formula & space group & case & method & remark & mean atomic volume [Å³ per atom] & observed \\
\hline
BaSr3Mg2P4 & Cm & - & PET-OMAD-S (machine-learned potential) & - & 27.1 & - \\
PPdSr & I41md & - & MS2 & - & 21.6 & - \\
TaNb2Au6 & R-3m & - & LDA & - & 16.6 & - \\
Cl2Rb & I4/mmm & - & optB88-vdW & - & 33.4 & - \\
CGeSn2 & P63mc & -3.6% isotropic strain within the (10-10) plane & LDA & - & 19.8 & - \\
HgCaC4N4S4 & I-4 & - & r2SCAN & doubtful: two programs disagree under PBEsol & 20.2 & - \\
Ca2Pd & I4/mcm & - & BEEF-vdW & - & 28.5 & - \\
Hg2MgS3 & Immm & - & r2SCAN & - & 20.2 & - \\
CoPd4Ru3Si4 & I-42m & - & HSE12s & doubtful & 14.2 & - \\
AlGa2N4Sc & Amm2 & -0.75% axial strain in the [100] direction & PBEsol & - & 11.8 & - \\
tetragonal PbTiO3 & P4mm & - & r2SCAN & - & 13.2 & volume 12.63 Å³/atom (diffraction) \\
InCu3 & P-6m2 & - & HISS+SOC & - & 15.0 & - \\
AgAuN4Te2 & P-1 & - & r2SCAN+D3(BJ) & - & 26.2 & - \\
AuMg3Zn2 & Amm2 & - & HSE06 & - & 17.6 & - \\
Cd2S3Se2Zn3 & R3m & - & Stillinger-Weber (force field) & - & 22.8 & - \\
MgSnN2 & I41/amd & - & HSE06 & - & 11.1 & - \\
CoGeNb & P63mc & - & SevenNet-l3i5 (machine-learned potential) & - & 14.6 & - \\
GePdTe & Pmn21 & - & optPBE-vdW & - & 22.8 & - \\
ReB2-type B2Ru & - & +2% axial strain in the [0001] direction & rev-vdW-DF2 & - & 9.0 & unstrained B2Ru (Pmmn): volume 8.97 Å³/atom (diffraction) \\
ordered Mg0.75Hg0.25Se & P-43m & +2.4% isotropic strain within the (111) plane & PBEsol & - & 27.5 & - \\
Sr5CaAg4Zn2 & C2/m & at 4 GPa & HSE06 & - & 26.8 & - \\
Cs2I6KTl3 & Cm & - & SG4 & - & 46.7 & - \\
AlNbW & Imma & - & HSE06 & - & 16.4 & - \\
GdLaMg2Pt4Sc4 & C2/m & - & HSE06 & - & 21.5 & - \\
Ce2CoFe3P4 & C222 & - & r2SCAN & - & 14.8 & - \\
A15 Nb3Si & Pm-3n & -0.5% axial strain in the [110] direction & LDA & - & 15.9 & unstrained Nb3Si (Pm-3m): volume 18.79 Å³/atom (diffraction) \\
CaO2 & Immm & at 2.5 gigapascals & PET-OMat-S (machine-learned potential) & - & 12.8 & - \\
Mg2O4Si & P-3m1 & - & r2SCAN & - & 10.4 & Mg2O4Si (Pnma): volume 10.37 Å³/atom (diffraction) \\
AlFe & Imma & at 6 gigapascals & HSE06 & doubtful: the cells may differ in a second way, such as a distortion that only some of them made, so their differences needn't come from the stated change & 12.7 & AlFe (Pm-3m) at ambient pressure: volume 12.32 Å³/atom (diffraction) \\
MgZrTeO6 & P312 & - & PET-MAD-S 1.6+D3(BJ) (machine-learned potential) & - & 11.9 & - \\
CuPPtS2 & Cmc21 & - & HSE06 & - & 16.5 & - \\
IrSnTe & P21/c & -3% isotropic strain within the (001) plane & PBEsol & - & 21.4 & - \\